First-principles data

Crystal  Space group  System  Functional  Remark  Energy of formation [eV/atom]  expt.
ZnGeAs2  P-4m2, #115  -  SevenNet-0 (machine-learned potential)  -  -0.17  ZnGeAs2 (I-42d): formation enthalpy = -73.2 kJ/mol, or -0.19 eV/atom
Sr2ZrTiO6  Pmm2  -  DFT (PBEsol)  -  -3.29  -
CdSnSeTe  P3m1, #156  -  PET-MAD-S 1.6 (machine-learned potential)  -  -0.39  -
Bi2Sb2Se3Te3  Cm, #8  -  DFT-LDA  -  -0.15  -
GeBiSb3Te7  P3m1, #156  -  r²SCAN+rVV10  doubtful: it includes the strain energy of another functional's geometry  -0.14  -
GeCO4  F-43m, #216  -  MACE-MPA-0 (machine-learned potential)  -  -1.11  -
Pb3ZrTi2O9  Cmmm, #65  -  r²SCAN+rVV10  -  -2.63  -
Cs4TiGeCl12  R-3m, #166  -  DFT-LDA  doubtful: it includes the strain energy of another functional's geometry  -1.87  -
Y2Ge2Te5  P-3m1, #164  -  PET-OMat-S (machine-learned potential)  doubtful: it includes the strain energy of another functional's geometry  -0.76  -
Al4PAs2Sb  P3m1, #156  -  DFT (PBE)  -  -0.39  -
InSbPAs  Pmm2, #25  -  DFT (PBE)  -  0.01  -
Ba6ZrSnO2  P4/mmm  -  SevenNet-0 (machine-learned potential)  -  -1.06  -
Ru2WVO8  Cmmm, #65  -  optB88-vdW  doubtful: it includes the strain energy of another functional's geometry  -1.91  -
Y2O3  R-3c, #167  -  DFT (PBEsol)  doubtful: it includes the strain energy of another functional's geometry  -3.62  Y2O3 (C): formation enthalpy = -1905.3 kJ/mol, or -3.9494 eV/atom (298 K)
Mg2LaTe3F  P-6m2, #187  -  PET-MAD-S 1.6 (machine-learned potential)  -  -1.92  -
cubic perovskite PbZrO3  -  Pm-3m starting model  r2SCAN meta-GGA  -  -2.71  -
ZrPtSe4  -  isolated sheet  DFT (PBE)  -  -0.78  -
AuFeMn2O6  R3, #146  -  DFT (PBEsol)  -  -1.19  -
Na2MgGeO4  Pmm2, #25  -  DFT (PBEsol)  -  -1.90  -
Fe4Co3Ni  P4/mmm, #123  -  r²SCAN+rVV10  doubtful: it includes the strain energy of another functional's geometry  -0.16  -
cubic PbVO3  Pm-3m  spins ferromagnetic  DFT (PBE)  -  -1.88  -
HfZr3O8  I-42m  -  DFT (PBEsol)  -  -3.57  -
Co2Ni3Si10  I4/mmm, #139  -  MACE-MPA-0 (machine-learned potential)  -  -0.43  -
MnP-type PtGe  -  -  DFT (PBE)  -  -0.42  formation enthalpy = -91 kJ/mol (by direct synthesis calorimetry)